Calculations on brown phase BaNd2CuO5 with hybrid DFT (HSE06) yield an E_form of -2.69 eV atom⁻¹. Calculations on klockmannite CuSe in P63/mmc with vdW-DF3-opt2 yield an E_form of -0.11 eV atom⁻¹. Experiment gives it a formation enthalpy of -39.5 kJ/mol (298 K). With DFT (LDA), we obtain for Fe1 Ga3 in P42/mnm an E_form of -0.28 eV atom⁻¹. Experiment gives it a formation enthalpy of -99.2 kJ/mol (powder, 298 K, direct synthesis calorimetry). Calculations on Au1 Sc1 in Pm-3m (r2SCAN-optimized structure) with RPA yield an E_form of -0.79 eV atom⁻¹. In experiments on it, the formation enthalpy is -152 kJ/mol, or -0.789 eV/atom. Calculations on Ba2 Gd1 In1 Te5 in Cmc21 with LAK yield an E_form of -1.47 eV atom⁻¹. With revPBE, we obtain for 6H-perovskite Ba3MgSb2O9 an E_form of -2.10 eV atom⁻¹. Calculations on IrSi3 in P63mc with optB88-vdW yield an E_form of 0.19 eV atom⁻¹. Calculations on B2 Bi4 O9 in P21/c with revPBE yield an E_form of -1.51 eV atom⁻¹.